Computed values

At the PET-OMat-S (machine-learned potential) level, AuGeSb (space group #156) (remark: doubtful: it relaxed to a cell whose proportions differ from the given one's by over 8%) shows a volume of 22.7 Å³/atom.

In the lab, MoPt2 (Immm) shows a volume of 15.06 Å³/atom (diffraction). According to PET-OMat-S (machine-learned potential), MoPt2 (space group Immm) has a volume of 15.4 Å³/atom.

At the DFT (r2SCAN) level, Nb4Li3 (space group P6/mmm) shows a volume of 16.5 Å³/atom.

According to LAK, NaSr2AcTe2Se2 (space group #10) has a volume of 34.9 Å³/atom.